| formula | space group | method | atomic volume [Å³/atom] | experimental value |
|---|---|---|---|---|
| SrPb<sub>2</sub>Sn | P3m1 | DFT-r2SCAN | 31.2 | - |
| Li<sub>2</sub>TlO(OH) | Amm2 | rev-vdW-DF2 | 13.6 | - |
| NbBeSi | P6<sub>3</sub>/mmc | DFT-r2SCAN | 12.9 | - |
| tetragonal cesium sodium zirconium oxide CsNaZrO3 | I4mm | DFT-r2SCAN | 16.8 | - |
| CeNF | R-3m | r2SCAN+rVV10 | 14.3 | - |
| BaCu2Si2 | I4/mmm | DFT-r2SCAN | 18.9 | - |
| Rh3Pb2Se2 | R-3m | DFT-r2SCAN | 20.1 | - |
| NaLiTmTl<sub>5</sub> | P4/mmm | DFT-r2SCAN | 26.1 | - |
| NaGeBr3 | Cc | r2SCAN+rVV10 | 30.1 | - |
| CuS | F-43m | DFT-PBEsol | 16.8 | CuS (P63/mmc): volume 17.01 Å³/atom (diffraction) |
| Te2Se | R3m | HSE06+D3 | 28.6 | - |
| Cs<sub>2</sub>GaIBr<sub>6</sub> | C2/c | r2SCAN+rVV10 | 37.7 | - |
| Zr2CCl2 | R-3m | r2SCAN+rVV10 | 18.3 | - |
| Li<sub>4</sub>BaZn | P-3m1 | DFT-r2SCAN | 26.2 | - |
| SrGa<sub>2</sub>Te<sub>4</sub> | I-4 | DFT-HSE06 | 35.2 | SrGa2Te4 (Cccm): volume 32.54 Å³/atom (diffraction) |
| MgZn2-type ScRe<sub>2</sub> | - | DFT-r2SCAN | 17.1 | volume 17.23 Å³/atom (diffraction) |